According to rev-vdW-DF2, 1T-SnSe2 (space group P-3m1) has a volume of 26.3 Å³ per atom. Experimentally, it has a volume of 25.64 Å³/atom (diffraction).
According to GLLB-SC, CdZnS2 (space group P-4m2) has a calculated smallest direct gap of 2.924 eV.
According to DFT-PBEsol, MoIr3 (space group Pm-3m) has a density of states within about 0.2 eV of the Fermi level of 0.779 states/eV per atom and a mean Fermi velocity of 4.678 10⁵ m/s.
At the DFT-PBEsol level, Ba2ZrSnO6 (space group P4/mmm) shows a density of 6.691 g/cm³, a mean distance to the nearest neighbour of 2.247 Å, a lattice constant a of 5.870 Å, a lattice constant c of 4.182 Å and a mean distance from the Ba site to its 4 nearest neighbours of 2.935 Å.
According to DFT-PBEsol, GdGaAl2O6 (space group Cm) (fixed InGaAl2O6 cell) has a mean distance to the nearest neighbour of 1.850 Å and a mean distance from the Gd site to its 4 nearest neighbours of 2.056 Å.
At the DFT-PBEsol level, Ge2Sb2Te5 (space group Cm) (-1.2% uniaxial strain along [010]) shows a longest distance from Ge to its first shell of neighbours of 3.199 Å and a mean transverse strain of 0.069 %.
At the DFT-PBE level, MnCoCl2Br2 (space group C2/m) (remark: not the ground state) shows a net magnetic moment of 1.33 μB per atom.
According to PET-MAD-S 1.6 (machine-learned potential), an ultrathin sheet of ZrSeTe has a formation energy of -1.31 eV per atom.
At the DFT-PBE level, NaBaTiBiO6 (space group F-43m) (+1% [001] uniaxial strain) shows a volume of 13.8 Å³ per atom.
At the SevenNet-l3i5 (machine-learned potential) level, Ge2Si (space group P3m1) (+1.5% biaxial strain parallel to (0001)) shows an energy relative to the unstrained cell of 4.323 meV/atom and a mean in-plane stress, positive in tension of 2.005 GPa.
According to SevenNet-l3i5 (machine-learned potential), CdZn3S4 (space group Amm2) has a lowest optical phonon at the zone centre (negative if imaginary) of 31.70 cm⁻¹.
At the PET-OMat-S (machine-learned potential) level, LiPd4AuAl2 (space group R-3m) shows a formation energy of -0.69 eV per atom.
At the HSE06@PBE level, ZnHgI4 (space group P-4m2) (uniaxial [100] strain of -2.4%, laterally clamped) shows a calculated smallest direct gap of 2.433 eV.
At the DFT-PBEsol level, an ultrathin sheet of AuGaSSe shows a density of states within about 0.2 eV of the Fermi level of 0.581 states/eV per atom and a mean in-plane Young's modulus of the sheet of 24.61 N/m.
At the PBE+D3(BJ) level, WMo3S8 (space group Pmm2) (-1.2% biaxial strain parallel to (010)) shows a hole mass (harmonic mean over directions) of 0.749 m_e, an energy relative to the unstrained cell of 5.018 meV/atom and a mean in-plane stress, positive in tension of -3.673 GPa.
According to DFT-r2SCAN, 2H-GaSb (+0.5% biaxial strain parallel to (0001)) has an energy relative to the unstrained cell of 0.423 meV/atom and a mean in-plane stress, positive in tension of 0.649 GPa.